| compound | space group | method | result | experiment |
|---|---|---|---|---|
| Sc4Np4O11 | Pm | r2SCAN+U | volume per atom 13.7 Å³ per atom | - |
| Sc4AuGeC2 | P-6m2 | DFT-r2SCAN | theoretical E_gap with SO coupling 0.00 eV | - |
| Ti2Ni9Ge | P4/mmm | DFT-r2SCAN | volume per atom 11.3 Å³ per atom | - |
| Ca3As2 | P-3m1 | r2SCAN+rVV10 | elastic modulus c11 79.9 GPa; elastic modulus c12 37.2 GPa; elastic modulus c13 34.8 GPa; elastic modulus c33 34.4 GPa; elastic modulus c44 36.0 GPa; elastic modulus c14 -9.5 GPa | - |
| Sr3(AsO4)2 | R-3m | DFT-r2SCAN | bulk modulus B 92 GPa | - |
| La2CuO4 | Cmce | DFT-r2SCAN | bulk modulus divided by modulus of rigidity 2.09; compressional wave velocity 5.60 km s⁻¹; vt 3.03 km s⁻¹; average sound speed v_avg 3.38 km s⁻¹; Debye temperature θD 421 K; minimum lattice thermal conductivity 1.1 W/m·K | longitudinal speed of sound = 5.05 km/s (orthorhombic, single crystal, average derived from single-crystal elastic constants, resonant ultrasound), transverse speed of sound = 2.84 km/s (ceramic), Debye temperature = 385 K (calorimetric, quoted from Junod's 1989 specific-heat review) |
| Hf2GaAl3 | R-3m | DFT-r2SCAN | ε″ (interband, 0.5 eV) 56; ε″ (interband, 0.75 eV) 40; ε″ (interband, 1 eV) 34; ε″ (interband, 1.25 eV) 30; ε″ (interband, 1.5 eV) 36; ε″ (interband, 2 eV) 33 | - |
| C13H11CuN3O2S | P-1 | r2SCAN+rVV10 shifted to the HSE06 gap | threshold energy for direct absorption of 1 per micrometer 3.71 eV; theoretical onset energy in excess of the band gap Eg 0.32 eV; threshold energy for direct absorption of 10 per micrometer 4.36 eV; α_dir(589 nm) 0.00 per μm; ideal PCE at 0.5 μm absorber thickness (direct transitions only) 0.6 % | - |